DFT results

Mg$_{2}$AuGaSe$_{4}$ in I$\bar{4}$2m, #121, at 8 GPa by AM05 → average volume per atom 23 Å3/atom
Hf$_{2}$ZrIn in P4/mmm, #123 by HISS → calculated band gap 0.0 eV
LiPbIrH6 in F-43m by DFT-LDA → m$_{e}$* 0.44 m0
Ti$_{3}$Ir$_{2}$NiZn$_{3}$ in P$\bar{6}$2m, #189, on the lattice of Ti3Ir2NiAl3 by HSE06 hybrid DFT → calculated band gap 0.0 eV
HfSi$_{5}$C$_{6}$ in R3, #146 by GGA-PBEsol → average volume per atom 11 Å3/atom
Ga$_{2}$AlAsSb$_{2}$ in P3m1, #156, +1.5% uniaxial strain along [0001] by HSE06 hybrid DFT → lowest zone-centre optic mode frequency (negative when imaginary) 48.85 1/cm
RhClI$_{2}$ in C2/m, #12 by r²SCAN+D3(BJ)-ATM → average volume per atom 30 Å3/atom
InAl$_{5}$N$_{4}$As$_{2}$ in R3, #146 by DFT-LDA → directional harmonic mean hole mass ⟨1/m$_{h}$*⟩⁻¹ 0.571 m0
CdZn$_{4}$S$_{2}$Te$_{3}$ in R3m, #160 by optB88-vdW → calculated band gap 0.3 eV
Mg$_{3}$Zn$_{2}$O$_{5}$ in I4/mmm, #139, at 3 GPa by r2SCAN meta-GGA → lattice thermal conductivity (κ$_{xx}$ + κ$_{yy}$ + κ$_{zz}$)/3 at 300 K 16.78 W/m·K, in-plane (⊥ c) lattice thermal conductivity at 300 K 19.00 W/m·K, isotropic average of the lattice thermal conductivity tensor at 300 K in the absence of isotopic disorder 17.24 W/m·K
KFe$_{2}$IO$_{6}$ in R3, #146 by SevenNet-0 (machine-learned potential) (remark: without LO-TO splitting) → highest optical phonon frequency at Γ 654 1/cm
WMoIrPt in Pmmm, #47 by GGA-PBEsol → transverse sound velocity v$_{t}$ of the polycrystalline aggregate 3.216 km/s, Debye temperature from elastic constants 433.5 K
Zn$_{5}$S$_{3}$Te$_{2}$ in C2, #5, +3% uniaxial strain along [010], other dimensions held by PET-OMat-S (machine-learned potential) (remark: without LO-TO splitting) → highest optical phonon frequency at Γ 276 1/cm
ScIrRhSi₂ in I4̄m2 by GGA-PBEsol → lowest zone-centre optic mode frequency (negative when imaginary) 130.8 1/cm
Ti$_{2}$InN in R$\bar{3}$m, #166 by MACE-MPA-0 (machine-learned potential) → average volume per atom 15 Å3/atom
KMgAuSe$_{2}$ in P2/c, #13 by r²SCAN+D3(BJ)+SOC → average volume per atom 27 Å3/atom
BaSr$_{3}$Ni$_{4}$Si$_{4}$ in I4mm, #107, +2.25% biaxial strain in the (100) plane, other dimensions held by GGA-PBEsol → calculated band gap 0.0 eV
MnCo2Sn3 in Cmmm, +1% biaxial strain in the (100) plane by HSE06 hybrid DFT (remark: doubtful: it relaxed to a cell whose proportions differ from the given one's by over 8%) → average volume per atom 20 Å3/atom
CaTaO$_{3}$ in Imma, #74 by r²SCAN+rVV10 → average volume per atom 12 Å3/atom
Co4N in Pm-3m, -1.5% biaxial strain in the (111) plane by r²SCAN+SOC → electronic DOS in a window of about ±0.2 eV centered on the Fermi energy 0.841 states/eV per atom, largest on-site spin moment 2.080 μB, highest atom-resolved orbital moment m$_{L}$ in absolute value 0.077 μB [experiment: Co4N (Pm-3m): ordered moment 1.48 μB (film, for Co, 300 K, XMCD)]
Mg$_{4}$LaGa$_{3}$ in P4/mmm, #123 by PET-MAD-S 1.6 (machine-learned potential) → average volume per atom 22 Å3/atom
Nb$_{2}$Cr$_{3}$Mo in R$\bar{3}$m, #166, +0.5% biaxial strain in the (0001) plane by GGA-PBEsol (remark: without LO-TO splitting) → highest optical phonon frequency at Γ 401 1/cm
tetragonal NbWRu₆Si₄ in I4/mmm, tetragonal, at a pressure of 2 GPa by r2SCAN meta-GGA → lowest zone-centre optic mode frequency (negative when imaginary) 48.75 1/cm
SiP in R3m, #160, +3% uniaxial strain along [1-100], other dimensions held by HSE06+D3(BJ) → calculated minimum vertical band gap 2.322 eV [experiment: unstrained SiP (Cmc21): band gap 1.71 eV]
La2Rh3Au in R-3m, on the lattice of La2Rh3Ni by HISS+SOC → calculated band gap 0.0 eV
Ba$_{3}$MgZn$_{2}$Cu$_{6}$ in C2/m, #12 by PET-OMAD-S (machine-learned potential) → bulk modulus B 43 GPa
LiAuAt$_{2}$ in P3m1, #156 by PET-MAD-S 1.6 (machine-learned potential) → average volume per atom 38 Å3/atom
Hg$_{4}$Se$_{3}$Te in Pmm2, #25 by PET-OMat-S (machine-learned potential) → formation energy per atom -0.2 eV atom⁻¹
2H-WSe$_{2}$, +2.4% shear strain between [11-20] and [1-100] by rVV10 → lowest zone-centre optic mode frequency (negative when imaginary) 20.23 1/cm
CaWO$_{4}$ in P2/c, #13 by GGA-PBEsol → static dielectric constant ε$_{0}$ 15 [experiment: CaWO4 (I41/a): static permittivity 10.7 (powder, microwave permittivity measurement)]
CdHgZnTe$_{3}$ in P3m1, #156 by r2SCAN meta-GGA → lowest zone-centre optic mode frequency (negative when imaginary) 21.56 1/cm, lattice thermal conductivity (κ$_{xx}$ + κ$_{yy}$ + κ$_{zz}$)/3 at 300 K 1.755 W/m·K, in-plane (⊥ c) lattice thermal conductivity at 300 K 1.902 W/m·K, c-axis lattice thermal conductivity at 300 K 1.460 W/m·K, isotropic average of the lattice thermal conductivity tensor at 300 K in the absence of isotopic disorder 1.769 W/m·K
LuNi$_{4}$Sn in Cmmm, #65 by PET-OMat-S (machine-learned potential) → VRH shear modulus G 63.11 GPa, isotropic Young's modulus in the Voigt–Reuss–Hill (VRH) scheme 164.2 GPa, Poisson's ratio (Voigt–Reuss–Hill average) 0.301, v$_{L}$ (polycrystal) 4.756 km/s, transverse sound velocity v$_{t}$ of the polycrystalline aggregate 2.537 km/s, Debye temperature from elastic constants 342.8 K